Calculated properties

Within HSEsol, AlCr2C MAX phase in No. 194 is found to have a lattice constant a of 2.841 Å and a cell parameter along the c axis of 12.776 Å. Measurements on it find a = 2.86, c = 12.8 Å.
Within B3LYP, Rh3Sc in No. 221 is found to have a lattice constant a of 3.940 Å. As measured, it has a = 3.903 Å (polycrystal).
mixed-valence perovskite AuCsI3 was studied in HSE06+D3, where its lattice constant a equals 8.135 Å and its cell parameter along the c axis equals 11.914 Å. In experiments on it, a = 8.285, c = 12.085 Å (tetragonal distorted perovskite, single crystal, 298 K, single-crystal X-ray diffraction).
monazite-type VLaO4 was studied in AM05, where its lattice constant a equals 6.676 Å, its cell parameter along the b axis equals 7.266 Å, its cell parameter along the c axis equals 8.350 Å and its lattice angle β equals 125.42 deg. Experimentally, it has b = 7.283 Å (powder XRD at ambient pressure, on the paper's own axes).
C14 Cr2Ti was studied in MS2, where its lattice constant a equals 4.849 Å and its cell parameter along the c axis equals 7.760 Å. Measurements on Cr2Ti (P63/mmc) find a = 4.9 Å (hP12).
Within r²SCAN0, Au2Hf in No. 139 is found to have a lattice constant a of 3.538 Å and a cell parameter along the c axis of 8.716 Å. Experiment gives Au2Hf (I4/mmm) a = 3.527, c = 8.663 Å (MoSi2 type).
Cu3PS4 in Pmn21 was studied in r²SCAN0, where its lattice constant a equals 7.259 Å, its cell parameter along the b axis equals 6.314 Å and its cell parameter along the c axis equals 6.058 Å. Measurements on it find a = 7.282, b = 6.339, c = 6.075 Å (diffraction, on the paper's own axes).
Within BEEF-vdW, marcasite-type RuAs2 in Pnnm is found to have a lattice constant a of 5.509 Å, a cell parameter along the b axis of 6.276 Å and a cell parameter along the c axis of 3.024 Å. As measured, it has a = 5.428, b = 6.183, c = 2.969 Å (diffraction, on the paper's own axes).
LuCd4O10B3 in No. 8 was studied in PBE, where its lattice constant a equals 8.006 Å, its cell parameter along the b axis equals 15.910 Å, its cell parameter along the c axis equals 3.492 Å and its lattice angle β equals 100.01 deg.
Within revPBE, wolframite TaInO4 is found to have a lattice constant a of 4.912 Å, a cell parameter along the b axis of 5.917 Å, a cell parameter along the c axis of 5.245 Å and a lattice angle β of 91.45 deg. As measured, it has a = 4.826, b = 5.775, c = 5.155 Å (wolframite, powder XRD, on the paper's own axes).
VAgRb2S4 in No. 70 was studied in r²SCANh, where its lattice constant a equals 5.833 Å, its cell parameter along the b axis equals 13.480 Å and its cell parameter along the c axis equals 23.277 Å. Experiment gives it a = 5.82, b = 13.359, c = 23.184 Å (diffraction, on the paper's own axes).
Within r²SCAN0, CdGdCsSe3 in No. 63 is found to have a lattice constant a of 4.311 Å, a cell parameter along the b axis of 16.055 Å and a cell parameter along the c axis of 11.260 Å. In the lab, it shows a = 4.278, b = 15.832, c = 11.155 Å (153 K, diffraction, on the paper's own axes).
TiCu3LiS4 in No. 215 was studied in r2SCAN, where its lattice constant a equals 5.475 Å. Experimentally, it has a = 5.506 Å (single crystal, 293 K, single-crystal X-ray diffraction).
Within optB86b-vdW, cubic ZrBaO3 is found to have a lattice constant a of 4.202 Å. Measurements on ZrBaO3 (Pm-3m) find a = 4.192 Å (cubic perovskite).
Within revTPSS, cubic perovskite MnKF3 is found to have a lattice constant a of 4.205 Å. When it is measured, a = 4.19 Å (perovskite, cubic or pseudocubic perovskite cell).
Within r²SCAN-L, CdI2-type GeI2 in No. 164 is found to have a lattice constant a of 4.277 Å and a cell parameter along the c axis of 7.189 Å. As measured, it has a = 4.249 Å (CdI2 type).